According to LAK, PbTi2GeO6 (space group No. 99) has a volume of 13.8 Å³ per atom. At the GFN1-xTB (tight binding) level, Ga2AlPAs2 (space group C2) shows a volume of 22.7 Å³ per atom. According to WC, AlInN2 (space group P4/mmm) has a volume of 10.8 Å³ per atom. At the DFT-LDA level, pyrochlore indium digermanate ((001) in-plane biaxial strain of -1%) shows a volume of 10.1 Å³ per atom. In the lab, unstrained In2Ge2O7 (C2/m) shows a volume of 12.54 Å³/atom (diffraction). According to DFT (PBEsol), Mg3Al2N4 (space group No. 15) ((010) in-plane biaxial strain of -1.5%) has a volume of 10.6 Å³ per atom. At the MACE-MPA-0 (machine-learned potential) level, Hg5S4Te (space group I-4m2) (+3% biaxial strain in the (100) plane) shows a volume of 30.0 Å³ per atom. At the DFT (PBE) level, YCd4PO4 (space group No. 123) shows a volume of 16.9 Å³ per atom. According to rSCAN, B2 CoFe (space group No. 221) has a volume of 11.4 Å³ per atom. Measurements on it find a volume of 11.66 Å³/atom (diffraction). At the PET-MAD-S 1.6 (machine-learned potential) level, Cu6SnMoS8 (space group No. 6) ((001) in-plane biaxial strain of +1%) shows a volume of 19.0 Å³ per atom. According to DFT (PBEsol), iron thioindate (space group No. 227) ([001] axis strained uniaxially by +1.2%) has a volume of 20.7 Å³ per atom. At the PBE+U level, Cu2FCl (space group No. 123) shows a volume of 14.3 Å³ per atom. According to r2SCAN meta-GGA, Ga3P2As (space group No. 156) has a volume of 21.1 Å³ per atom. According to PBE+D3(BJ), HfSSe (space group No. 156) ((0001) in-plane biaxial strain of -3%) has a volume of 21.7 Å³ per atom. According to PET-OMat-S (machine-learned potential), CrNiSe2 (space group No. 164) (external pressure of 2.5 GPa) has a volume of 16.2 Å³ per atom. According to DFT (PBEsol), L12 Pd3Sn (space group Pm-3m) (-0.5% uniaxial strain along [111]) has a volume of 15.7 Å³ per atom. Experimentally, unstrained Pd3Sn (Pm-3m) has a volume of 15.71 Å³/atom (diffraction). At the DFT (PBEsol) level, magnesium metatitanate (space group No. 99) shows a volume of 12.2 Å³ per atom. When MgTiO3 (R-3) is measured, the volume is 10.25 Å³/atom (diffraction).